DFT results

crystal  symmetry  system  lab value  functional  volume [Å³ per atom]
Tl3Ni2MnCl9  Cmmm, no. 65  -  -  r2SCAN+U+rVV10  23.0
Ra3AsI3  Cc, no. 9  -  -  r2SCAN+rVV10  42.3
K2ScCrO4  R-3m  -  -  r2SCAN+U  12.8
NbGaAl6  P4/mmm, no. 123  -  -  r²SCAN  16.0
PaSiN3  Pnma  -  -  r²SCAN  10.2
LuRuB4  Cmmm, no. 65  -  -  PBE  9.9
perovskite lanthanum vanadium trioxide  Pnma, no. 62  -  volume = 12.11 Å³/atom (diffraction)  r2SCAN+U  12.2
PdGeTeO6  P312, no. 149  -  -  r²SCAN  11.4
NbOsB  Pmma, no. 51  -  -  PBE  12.4
Cs3Se2Cl  P-62m, no. 189  -  -  HSEsol  43.7
Cd2AuGaO4  P-3m1, no. 164  -  -  r²SCAN  14.0
K3Ni4Co2Te6  Immm  -  -  r²SCAN  24.3
sulfur(II) bromide  Fdd2, no. 43  -  -  r2SCAN+rVV10  31.5
RbAcS2  P63mc, no. 186  -  -  HSE06  33.3
AgPtF6  P-1, no. 2  -  -  HSE06  14.4
Nb2FeC  P63/mmc, no. 194  NSP calculation  -  r²SCAN  13.1
magnesium thioindate  I-4, no. 82  -  MgIn2S4 (Fd-3m): volume = 21.80 Å³/atom (diffraction)  PBE  26.4
TaIrSb  Pnma, no. 62  -  -  PBE  17.8
Li3Nd2LuSe4S2  P-3m1  -  -  r²SCAN  23.1
Re2SiAs2  P-4c2  -  -  r2SCAN+rVV10  15.2
titanium monochloride  C2/m, no. 12  -  -  r2SCAN+U+rVV10  20.0
MoCoB  Pnma  -  volume = 10.39 Å³/atom (diffraction)  PBEsol  10.0
TlDyTe4  P4/nbm, no. 125  -  -  r²SCAN  33.7
RbGd2F7  Fd-3m, no. 227  -  -  PBE  18.0